Q: What does r2SCAN give for an Au interstitial defect (Auᵢ) in GGG (Ia3̄d, no. 230)?
A: The partial atomic volume of a single added Au atom is 27.2 Å^3 and the difference in total cell magnetic moment (with minus without one interstitial Au atom) is 1 μB.

Task: estimate the r2SCAN result for Y₃In intermetallic (Pm3̄m, no. 221).
Answer: volumetric mass density 5.46 g/cm3, energy above the convex hull of competing phases 31 meV atom⁻¹, atomisation energy per atom 4.03 eV per atom and total DOS at the Fermi energy 0.69 per eV per atom

Task: estimate the r²SCAN+rVV10 result for SrAu3In3 (Pmmn).
Answer: elongation of the Wulff shape 1, ECS flatness 1.03, area fraction of the dominant facet family in the Wulff shape 39 %, surface energy weighted by Wulff facet area fractions 0.936 J/m², 5 nm particle formation energy -0.380 eV per atom and degree of sphericity of the equilibrium crystal habit 0.95

Task: estimate the r2SCAN result for anti-Ruddlesden–Popper Ca4As2O (I4/mmm).
Answer: atomic volume 23 Å3/atom

Task: estimate the HSE06 result for Pr3SnN (Pm-3m) (remark: 4f levels left out).
Answer: theoretical bandgap energy 0.0 eV

Task: estimate the r²SCAN+rVV10 result for Rh₃Se₈ (rhodium selenide) (R3̄, no. 148).
Answer: volumetric mass density 7.28 g/cm3, energy above the convex hull of competing phases -45 meV atom⁻¹, atomisation energy per atom 4.03 eV per atom and total DOS at the Fermi energy 0.29 per eV per atom

Task: estimate the r2SCAN result for Zr₃O₃N₂ (Cmcm, no. 63).
Answer: volumetric mass density 5.06 g/cm3, energy above the convex hull of competing phases 7 meV atom⁻¹ and atomisation energy per atom 7.30 eV per atom

Task: estimate the r²SCAN+rVV10 result for the (001) surface of N2SeS2O2 (C2/c).
Answer: surface energy per unit area 0.1 J/m²

When TaSi2 (P6422) is measured, the shear modulus is 151 GPa (295 K, resonant ultrasound spectroscopy) and the Young's modulus is 337 GPa (293 K).
Q: What does r2SCAN give for hexagonal tantalum disilicide?
A: The shear modulus G is 157 GPa and the modulus of elasticity in tension is 373 GPa.

Task: estimate the r²SCAN+rVV10 result for a neutral Ge-site vacancy (V_Ge) in BiGeTe₃ (P3̄1m, no. 162) (Ge-rich).
Answer: energy of formation 1.7 eV

Q: What does r2SCAN give for Ca₃Ga₃SbSi₂O₁₄ (P321, no. 150)?
A: The volumetric mass density is 4.28 g/cm3 and the atomisation energy per atom is 5.58 eV per atom.

Q: What does HSE06 give for In₃AsTe₃ (Cm, no. 8)?
A: The theoretical minimum direct band gap is 0.45 eV and the theoretical energy gap including spin-orbit interaction is 0.36 eV.

Task: estimate the HSE06 result for Ba₂₄Nb₁₅VO₆₄ (barium niobium vanadium oxide) (R3m, no. 160).
Answer: theoretical bandgap energy 5.8 eV

Q: What does r2SCAN give for the (101̄2) surface plane of SrMg₂Cu₉ intermetallic (P6₃/mmc, no. 194)?
A: The surface energy per unit area is 1.3 J/m².

Task: estimate the the study of a defect (r²SCAN+rVV10, against HSE06's band edges) result for interstitial O in AgIn3As2Te2 (P-4m2).
Answer: defect formation energy for a midgap Fermi level, minimized over the allowed atomic chemical potentials 1.75 eV and midgap interstitial formation energy E_form relative to the elemental phase -0.95 eV

Q: What does r2SCAN give for LiSrBi (Pnma)?
A: The enthalpy of formation is -1.0 eV per atom.